Benchmark for Rb2NaAl6F21 (C2)

Volume. Calculations give 13.06 Å³/atom with DFT-r2SCAN. Experiment gives 13.17 Å³/atom (diffraction).